DFT results

Crystal & Symmetry & Functional & Remark & Calculated bandgap [eV] & measured \\
\hline
GaAsO4·H2O & P-1 & HSE06 & - & 4.84 & - \\
K3Cr11S18 & C2/m & HSE06 & - & 2.10 & - \\
Ti5Zn2Ga & I4/mmm & r2SCAN & - & 0.00 & - \\
Sc5Te4 & I4/m & r2SCAN & - & 0.00 & - \\
HAsO3 & P-1 & HSE06 & - & 4.92 & - \\
BSe2 & P21/c & HSE06 & - & 2.61 & - \\
ordered AgI1.5Br0.5 & P-1 & HSE06 & - & 1.58 & - \\
Hf2ZrN4 & Cmcm & HSE06 & - & 0.75 & - \\
NaAu3O4 & Pm-3n & HSE06 & - & 0.00 & - \\
α-GeTe & R3m & HSE06 & - & 0.80 & band gap 0.6 eV (distorted rock salt) \\
Mg2ZnAs2 & P3m1 & HSE06 & - & 1.14 & - \\
Sr16V12O39 & P1 & r2SCAN+U & - & 0.00 & - \\
anhydrite III (CaSO4) & P6_222 & r2SCAN & - & 6.54 & - \\
PbY2F8 & C2/m & r2SCAN & - & 6.33 & - \\
Na2SnF6 & P4_2/mnm & r2SCAN & - & 6.20 & - \\
NaYMnWO6 & P2_1 & HSE06 & - & 3.27 & - \\
LiBSe2 & I-42d & HSE06 & - & 2.83 & - \\
MnFeCo2 & Fm-3m & r2SCAN & - & 0.00 & - \\
Sr2ZnTeO6 & I4/m & HSE06 & - & 3.51 & Sr2ZnTeO6 (C2/m): band gap 4.14 eV (powder, 298 K, diffuse reflectance) \\
Ti6InBi & Amm2 & PBEsol & - & 0.00 & - \\
Sc2OS2 & C2/m & HSE06 & - & 2.50 & - \\
zircon-type CaCrO4 & - & r2SCAN & - & 2.60 & - \\
perovskite FeTiO3 & Pnma & r2SCAN+U & - & 1.48 & - \\
CaGe2O5 & P-1 & HSE06 & - & 4.62 & - \\
Rb2KAsF6 & Fm-3m & HSE06 & - & 5.91 & - \\
Bi2Sn2Te5 & P-3m1 & HSE06 & without spin-orbit coupling & 0.70 & - \\
wurtzite CdSe & P63mc & HSE06 & - & 1.58 & band gap 1.7 eV (300 K) \\
AgBiSCl2 & Cmcm & HSE06 & - & 1.97 & - \\
GaAsSe & Pnma & r2SCAN+rVV10 & - & 1.42 & - \\
P4O7Se & P21/c & HSE06+D3 & - & 4.88 & - \\
MgAl2SnN4 & I-42m & GW (G0W0 from HSE06) & - & 4.14 & - \\
Na2Se & P6_3/mmc & HSE06 & - & 2.04 & - \\